At the vdW-DF-cx level, AuAg2S2 (I4/mmm) shows a density of states within about 0.4 eV of the Fermi level of 0.224 states/eV per atom.
At the HSE12 level, trigonal Mg1 O3 Zn2 (P-3m1) shows a calculated smallest direct gap of 4.285 eV. In the lab, Mg1 O3 Zn2 (alloy, P63mc) shows a band gap of 3.99 eV (film, optical transmission).
According to hybrid DFT (HSE06), the (11-20) facet of trigonal C1 Hf1 Zr1 (P3m1) (8.2 Å film) (remark: doubtful: it includes the strain energy of another functional's geometry) has a surface energy of 2.46 J/m².
At the vdW-DF3-opt1 level, rhombohedral Ag5 Al2 (R-3m) (remark: doubtful: it includes the strain energy of another functional's geometry) shows a formation energy of -0.04 eV per atom.
At the DFT (r2SCAN) level, the (001) surface of LuPb2 (I4/mmm) (11.0 Å film) shows a calculated band gap of 0.00 eV.
According to DFT-PBEsol, the (100) facet of monoclinic B1 Ca3 Ir2 (C2/c) (13.4 Å film) has a density of states within about 0.2 eV of the Fermi level of 0.472 states/eV per atom.
According to DFT-PBEsol, triclinic Al4 Cu7 Ga1 (P-1) has a calculated band gap of 0.00 eV.
According to hybrid DFT (HSE06), the (10-10) surface of Sc3Ru3BP2 (P-62m) (5.6 Å film) has a calculated band gap of 0.00 eV.
At the BLYP level, the (110) surface of Pd2In (C2/m) (7.4 Å film) shows a density of states within about 0.2 eV of the Fermi level of 0.480 states/eV per atom.
At the DFT (LDA) level, triclinic Ge2 Sb1 Se3 Y6 (P-1) shows a density of states within about 0.4 eV of the Fermi level of 0.230 states/eV per atom.
According to DFT (r2SCAN), Mg substituting for Al (site 3 of 3) in Ga5Al3N6P2 (Cm) (1 in 6) has a density of states within about 0.4 eV of the Fermi level of 0.054 states/eV per atom.
At the DFT-PBEsol level, neutral Va_Sr (9-fold site) in tetragonal Bi5 Pt1 Sr8 (I-4) (28-atom cell, from the pure elements) (remark: doubtful: a reported test of magnetic order or of stability may not show what is said of it) shows a formation energy of 2.47 eV.